According to r2SCAN meta-GGA, LaLi₂CsI₆ in #146 has an energy of formation of -1.73 eV/atom.

At the MACE-MPA-0 (machine-learned potential) level, Co₂Fe₂MnSc in #44 shows a shear modulus (Hill average) of 57.03 GPa, a Young's modulus (Hill average) of 148.4 GPa, a highest zone-centre vibration of the computed cell of 291.6 cm⁻¹, an energy of mixing from ScMnFe4 and ScMnCo4 in the F-43m structure of -10.04 meV/atom, a Poisson's ratio (Hill average) of 0.301 and a longitudinal speed of sound in a polycrystal of 5.424 km/s.

According to vdW-DF-cx, Zr2SiAsTe2 in P-4m2 has a density of states within about 0.2 eV of the Fermi level of 0.264 states/eV per atom.

According to PET-OMAD-S (machine-learned potential), ordered PbS₀.₈Te₀.₂ in #12 has a lowest optical phonon at the zone centre (negative if imaginary) of 36.36 cm⁻¹.

At the r2SCAN meta-GGA level, Ga4AlN4As in I-4m2 (at 10 GPa) shows a density of states within about 0.2 eV of the Fermi level of 0.064 states/eV per atom.

At the r2SCAN meta-GGA level, Be₂MgN₂ in #164 shows a theoretical band gap of 4.79 eV.

According to MACE-MPA-0 (machine-learned potential), Zr3SiC in Pm-3m (remark: without LO-TO splitting) has a top optical phonon of 346 cm-1.

At the DFT-LDA level, AgHS in Aem2 (+1.5% biaxial strain in the (100) plane, other dimensions held) (remark: doubtful: it relaxed to a cell whose proportions differ from the given one's by over 8%; without LO-TO splitting) shows a top optical phonon of 2160 cm-1.

According to DFT (PBEsol), GaTi₅ in #65 has a bulk modulus of 122 GPa.

According to r²SCAN+rVV10, TaZrTiSe₆ in #156 (+0.75% biaxial strain parallel to (0001)) has a lowest optical phonon at the zone centre (negative if imaginary) of 21.41 cm⁻¹.

At the HLE17 level, BaAs₂Sb in #12 shows a mean electron mass of 0.38 m_e.

At the OFR2 level, PdCo8 in I4/mmm shows a density of states within about 0.2 eV of the Fermi level of 0.984 states/eV per atom, a spin polarisation near the Fermi level of -71.44 % and a largest spin moment on one atom of 1.784 μB.

At the HSE06 hybrid DFT level, CuGeF6 in P-1 shows a largest spin moment on one atom of 0.856 μB.

According to DFT (PBEsol), GaK₂H₅ in #123 has a mean electron mass of 0.40 m_e.

According to BEEF-vdW, CoNiTa₄ in #97 has a density of states within about 0.2 eV of the Fermi level of 0.961 states/eV per atom.

According to HSE03, Ag₂H₆As₂IBr in #6 has a theoretical smallest direct gap of 2.868 eV.

At the r2SCAN meta-GGA level, BiIn₂Pt₄Ti₄Sb in #82 (under uniaxial strain of +4.5% in the [110] direction) shows a lattice constant c of 12.27 Å, a density of 10.35 g/cm³, a mean distance to the nearest neighbour of 2.662 Å, a shortest distance from Sb to its first shell of neighbours of 2.663 Å, a longest distance from Sb to its first shell of neighbours of 2.695 Å and a mean transverse strain of -1.317 %.

At the HSE06 hybrid DFT level, SnCdAgCuS₂Te₂ in #5 shows a volume of 27.3 Å³/atom.

According to HISS, Hg₃SSe₂ in #156 (at 8 gigapascals) has a theoretical smallest direct gap of 0.484 eV.

At the r2SCAN meta-GGA level, ZnPt₅ in #65 shows an energy of formation of -0.27 eV/atom.

At the DFT (PBEsol) level, NiSiO₃ in #161 shows an elastic Debye temperature of 851.7 K.

According to PET-OMAD-S (machine-learned potential), TiRuRhAl in P4mm has a shear modulus (Hill average) of 103.9 GPa, a Young's modulus (Hill average) of 266.0 GPa, an elastic constant C11 of 335.2 GPa, an elastic constant C12 of 147.7 GPa, an elastic constant C13 of 123.5 GPa and an elastic constant C33 of 355.5 GPa.

At the optB88-vdW level, In2Ti2O7 in C2/m (-3% biaxial strain in the (001) plane, other dimensions held) shows an energy relative to the unstrained cell of 24.40 meV/atom and a mean in-plane stress, positive in tension of -9.775 GPa.

According to DFT (PBEsol), CaLuS2 in P4/mmm (on the lattice of CaLaS2) has a theoretical band gap of 0.00 eV.

According to DFT (PBEsol), CaAl2TiO6 in R-3 (remark: doubtful) has a hole mass (harmonic mean over directions) of 1.002 m_e.

According to DFT (PBEsol), SnZrBa₂O₆ in #225 has a lowest optical phonon at the zone centre (negative if imaginary) of 58.29 cm⁻¹.

At the DFT (PBEsol) level, Sr₄BaN₂S₂ in #12 shows an energy of formation of -1.24 eV/atom.

At the G0W0+BSE level, ZnCaBr₂ in #166 shows a binding energy of the lowest direct exciton of 0.937 eV and a refractive index at 589 nm with excitons of 1.944.

At the MS-PBEl level, PtNb₂ in #129 shows a density of states within about 0.2 eV of the Fermi level of 0.792 states/eV per atom.

According to DFT (PBEsol), Sr₃NF₃ in #11 has a static permittivity of 13.1.

At the r2SCAN meta-GGA level, Pd₂GeSb in #26 shows an energy of formation of -0.36 eV/atom.

At the PET-OMAD-S (machine-learned potential) level, CuAl₂ in #15 shows a volume of 14.2 Å³/atom. In the lab, CuAl2 (I4/mcm) shows a volume of 14.96 Å³/atom (diffraction).